{"formula": "In3PO4", "sg": "P63", "xc": "DD-r2SCANH with spin-orbit coupling", "DD-r²SCANH direct–fundamental gap difference Eg,dir − Eg [eV]": 0.97}
{"formula": "CsMn3AuTe4", "sg": "Ima2", "xc": "r2SCAN+rVV10", "atomic volume [A^3/atom]": 34}
{"formula": "GaAsO4", "sg": "Cmmm", "case": "temperature: 300", "xc": "DFT-r2SCAN", "largest principal value of the r2SCAN BTE lattice thermal conductivity tensor at 300 K [W/mK]": 41.05, "isotopically pure average lattice thermal conductivity at 300 K (r2SCAN, BTE) [W/mK]": 30.65, "4ph scattering rate Γ_4ph normalised by the total rate for heat-carrying modes at 300 K (BTE with r2SCAN force constants) [%]": 8.7, "phonon MFP at 50% of cumulative κL at 300 K from the Boltzmann transport equation with r2SCAN [nm]": 49.9, "r2SCAN phonon thermal conductivity in the a direction at 300 K from Boltzmann transport theory [W/mK]": 13.09, "r2SCAN lattice thermal conductivity κL in the b direction at 300 K from the phonon Boltzmann equation [W/mK]": 36.89}
{"formula": "Pt3Ga2", "sg": "R-3c", "xc": "DFT-PBEsol", "calculated band gap Eg [eV]": 0.0}
{"formula": "LaPtSi2 (lanthanum platinum silicide)", "sg": "Cmcm", "xc": "DFT-r2SCAN", "intrinsic resistivity at 300 K [uOhm cm]": 19}
{"formula": "KDyS2 (potassium dysprosium sulfide)", "sg": "R-3m", "xc": "Meep, on r2SCAN with the gap of HSE06", "wire-grid polarisation extinction ratio for 193 nm light [dB]": 25.7, "pass-axis transmittance of the wire grid at 193 nm [%]": 30}
{"formula": "ZnGa2SnP4 (zinc gallium tin phosphide)", "sg": "I-4", "case": "temperature: 300", "xc": "Boltzmann equation in r2SCAN+rVV10", "average lattice thermal conductivity at 300 K (r2SCAN+rVV10) [W/mK]": 48.9, "lowest principal lattice thermal conductivity at 300 K from the phonon Boltzmann equation with r2SCAN force constants [W/mK]": 47.59, "anisotropy factor κ_lat(max)/κ_lat(min) at T = 300 K from the BTE with the r2SCAN meta-GGA": 1.04, "mean relative phonon linewidth at 300 K (BTE, r2SCAN) [%]": 0.40, "wave-like tunneling fraction of the lattice thermal conductivity at 300 K from the Boltzmann transport equation with r2SCAN [%]": 0.14}
{"formula": "ZnPbP8", "sg": "P4/nmm", "case": "temperature: 300", "xc": "Boltzmann equation in r2SCAN", "lattice thermal conductivity (κxx + κyy + κzz)/3 at 300 K (r2SCAN, BTE) [W/mK]": 3.92, "lowest principal lattice thermal conductivity at 300 K from the phonon Boltzmann equation with r2SCAN force constants [W/mK]": 2.23, "anisotropy factor κ_lat(max)/κ_lat(min) at T = 300 K from the BTE with the r2SCAN meta-GGA": 2.14, "mean relative phonon linewidth at 300 K (BTE, r2SCAN) [%]": 1.15, "wave-like tunneling fraction of the lattice thermal conductivity at 300 K from the Boltzmann transport equation with r2SCAN [%]": 3.51}
{"formula": "PtSiS", "sg": "R3m", "case": "temperature: 300", "xc": "Boltzmann equation in PET-MAD, on a structure that the potential relaxed and DFT didn't", "average phonon thermal conductivity at 300 K from Boltzmann transport with an ML potential [W/mK]": 37.23, "lattice thermal conductivity (LTC) along the highest-LTC direction, MLFF-based BTE, 300 K [W/mK]": 46.04, "κL along the lowest-κ direction at 300 K (MLIP, BTE) [W/mK]": 19.61, "κL anisotropy (max/min) at 300 K from the phonon BTE with an ML potential": 2.35, "orientation-averaged phonon thermal conductivity at 300 K excluding phonon-isotope scattering (BTE with MLIP force constants) [W/mK]": 37.96, "average phonon broadening relative to mode frequency at 300 K from the BTE with a machine-learning force field [%]": 0.50}
{"formula": "WSe2 (tungsten selenide)", "sg": "P6_3mc", "xc": "an optimally tuned hybrid (PBE-based, with a spin-orbit correction)", "calculated Eg^dir − Eg (optimally tuned hybrid) [eV]": 0.28}
{"formula": "Mn2O3 (manganese oxide)", "sg": "R-3", "case": "double counting: following, bands: pbesol, kelvin: 600, wavelength: 633", "xc": "PBEsol+DMFT at 600 K with no U on the anions, paramagnetic, at long wavelengths", "n(ω→0) from DMFT": 2.41, "expt.": "Mn2O3 (bixbyite, Ia-3): refractive index = 2.45 (at 589 nm, mineral, cubic form stabilised by trace Fe)"}
{"formula": "KBaHgAs (potassium barium mercury arsenide)", "sg": "F-43m", "case": "temperature: 300", "xc": "Boltzmann equation in r2SCAN+rVV10", "average lattice thermal conductivity at 300 K (r2SCAN+rVV10) [W/mK]": 0.47, "lowest principal lattice thermal conductivity at 300 K from the phonon Boltzmann equation with r2SCAN force constants [W/mK]": 0.47, "anisotropy factor κ_lat(max)/κ_lat(min) at T = 300 K from the BTE with the r2SCAN meta-GGA": 1.00, "mean relative phonon linewidth at 300 K (BTE, r2SCAN) [%]": 7.44, "wave-like tunneling fraction of the lattice thermal conductivity at 300 K from the Boltzmann transport equation with r2SCAN [%]": 20.26}
{"formula": "TlCuSe4 (thallium copper selenide)", "sg": "Pna2_1", "xc": "DFT-r2SCAN", "r2SCAN-calculated ε_inf": 11.29}
{"formula": "ThCr2Si2-type Ni2SmAs2", "xc": "r2SCAN+rVV10", "current spin polarization P (majority minus minority) [%]": 0.00, "square root of the Fermi-surface average of v_F² [10⁵ m/s]": 5.98, "minimum directional plasma frequency [eV]": 4.18, "resistivity scaling figure of merit ρ0 × λ [10⁻¹⁶ Ω m²]": 15.3, "best-axis ρλ product [10⁻¹⁶ Ω m²]": 12.5, "ρλ along the worst axis [10⁻¹⁶ Ω m²]": 17.2}
{"formula": "CsTl3Sn4S6 (cesium thallium tin sulfide)", "sg": "P-1", "xc": "r2SCAN+rVV10", "atomic volume [A^3/atom]": 29}
{"formula": "MgHg5S6 (magnesium mercury sulfide)", "sg": "C2", "case": "(110) surface plane", "xc": "DFT-r2SCAN", "E_surf [J m-2]": 0.2}
{"formula": "Lu3GaN", "sg": "Pm-3m", "xc": "DFT-r2SCAN", "mass per unit volume [g/cm^3]": 10.53, "decomposition energy ΔEd (compound minus competing phases) [meV per atom]": 16, "E_coh [eV atom⁻¹]": 5.24, "density of states at the Fermi level [per eV per atom]": 0.35}
{"formula": "AlGe2Si2As", "sg": "P3m1", "case": "(11-20) surface", "xc": "DFT-r2SCAN", "WF [eV]": 4.9}
{"formula": "SmN (samarium nitride)", "sg": "P6_3mc", "xc": "DFT-r2SCAN", "remark": "without LO-TO splitting", "maximum zone-center phonon frequency (no LO-TO splitting) [cm-1]": 416, "expt.": "SmN (rock salt, Fm-3m): highest zone-centre phonon = 242 cm⁻¹ (film, 300 K, infrared reflection and transmission)"}
{"formula": "CuAl2-type FeGe2", "xc": "DFT-r2SCAN", "total magnetic moment per atom [Bohr magnetons per atom]": 0.0}
{"formula": "SnGeO4", "sg": "P2_1/c", "case": "temperature: 300", "xc": "Boltzmann equation in the hybrid HSE06", "directionally averaged HSE06 κL at 300 K [W/mK]": 20.7, "smallest principal value of the HSE06 BTE lattice thermal conductivity tensor at 300 K [W/mK]": 17.24, "max-to-min anisotropy ratio of the phonon thermal conductivity at 300 K from HSE06 BTE calculations": 1.57, "mean relative phonon linewidth at 300 K (BTE, HSE06) [%]": 1.14, "κC/(κP + κC) at 300 K (phonon BTE, HSE06) [%]": 1.73}
{"formula": "alpha-SnSe", "sg": "Pnma", "xc": "r2SCAN+rVV10", "modulus of rigidity [GPa]": 22, "elastic modulus (E) [GPa]": 54, "expt.": "shear modulus = 16 GPa (α), Young's modulus = 39 GPa (α)"}
{"formula": "CaLu2O4 (calcium lutetium oxide)", "sg": "Pnma", "xc": "DFT-r2SCAN", "r2SCAN phonon thermal conductivity in the a direction at 300 K from Boltzmann transport theory [W/mK]": 2.01, "r2SCAN lattice thermal conductivity κL in the b direction at 300 K from the phonon Boltzmann equation [W/mK]": 5.08, "lattice thermal conductivity κL in the c direction at 300 K from the phonon BTE with the r2SCAN functional [W/mK]": 2.00, "phonon MFP at 50% of cumulative κL at 300 K from the Boltzmann transport equation with r2SCAN [nm]": 12.9, "isotopically pure average lattice thermal conductivity at 300 K (r2SCAN, BTE) [W/mK]": 3.04, "4ph scattering rate Γ_4ph normalised by the total rate for heat-carrying modes at 300 K (BTE with r2SCAN force constants) [%]": 14.5}
{"formula": "Ge3N4", "sg": "I-43d", "xc": "r2SCAN+rVV10", "mass per unit volume [g/cm^3]": 5.78, "decomposition energy ΔEd (compound minus competing phases) [meV per atom]": 43, "E_coh [eV atom⁻¹]": 4.63, "expt.": "Ge3N4 (phase not stated): density = 5.25 g/cm³ (300 K)"}
{"formula": "NbTaO3F3", "sg": "Cc", "xc": "DFT-r2SCAN", "max. atomic moment [μ_B]": 0.26, "μ_0M_s [T]": 0.00, "modulus of the electron spin polarization P(EF) [%]": 0.00, "FM stabilisation energy against the most favourable competing order [meV per magnetic atom]": -7}
{"formula": "β-Sr2SiO4", "sg": "P2_1/c", "xc": "DFT-r2SCAN", "r2SCAN full-QHA average linear CTE at 300 K [×10⁻⁶ K⁻¹]": 11.9, "r²SCAN fraction of the positive part of CTE(300 K) compensated by modes with γi < 0 [%]": 0.00, "min. directional CLTE (r2SCAN, 300 K) [×10⁻⁶ K⁻¹]": -4.4, "r2SCAN linear thermal expansion coefficient (LTEC) along the direction of maximum expansion at 300 K [×10⁻⁶ K⁻¹]": 27.0, "r2SCAN thermal expansion anisotropy α_max − α_min over the three axes at 300 K [×10⁻⁶ K⁻¹]": 31.4, "thermal expansion coefficient along the axis of lowest expansion at 300 K calculated with r2SCAN [×10⁻⁶ K⁻¹]": -4.4}
{"formula": "WN (tungsten nitride)", "sg": "Pm-3m", "xc": "DFT-r2SCAN", "atomic volume [A^3/atom]": 11, "expt.": "WN (P-6m2): volume = 10.23 Å³/atom (diffraction)"}
{"formula": "Ag2MgSiTe4", "sg": "I-42m", "xc": "r2SCAN+rVV10", "calculated band gap Eg [eV]": 1.0}
{"formula": "W3Tl2Te7I6", "sg": "P31m", "xc": "r2SCAN+rVV10", "bulk modulus [GPa]": 13}
{"formula": "TaMg2ON2", "sg": "P-3m1", "xc": "DFT-r2SCAN", "atomic volume [A^3/atom]": 10}
{"formula": "intermetallic CaLa3In2", "sg": "P4/mmm", "xc": "DFT-PBEsol", "bulk modulus [GPa]": 35}
{"formula": "Ti3SnO7 (titanium tin oxide)", "sg": "P2_1/m", "case": "(100) surface plane", "xc": "DFT-r2SCAN", "E_surf [J m-2]": 0.6}